First-principles data

We ran HSE06 on GaDy₃S₆ [Cmc2₁, no. 36] (remark: 4f levels left out) and found that its calculated band gap is 3.0 eV. As measured, it has a band gap of 2.8 eV (powder, optical absorption edge). When Mg2CdZn2Se5 [Imm2] is calculated with r2SCAN+rVV10, the volume is 25 Å³ per atom.